Formula & Symmetry & Case & expt. & Method & Remark & Result \\
\hline
Zn$_4$SeS$_3$F$_4$ & P1, #1 & - & - & HSEsol & - & calculated band gap 3.04 eV \\
monoclinic Ga$_2$O$_3$ & - & - & highest zone-centre phonon 767 cm⁻¹ (at room temperature, by Raman scattering, on a single crystal) & DFT (r2SCAN) & without LO-TO splitting & highest zone-center phonon frequency 761 cm⁻¹ \\
Rb$_2$LiIrBr$_6$ & P$\bar{3}$m1, #164 & -2.4% (11$\bar{2}$0) biaxial strain & - & RS-DDH & - & calculated band gap 4.06 eV \\
KNa2Au3Sb2 & R-3m & - & - & hybrid DFT (HSE06) & - & highest zone-centre vibration of the computed cell 194.1 cm⁻¹ \\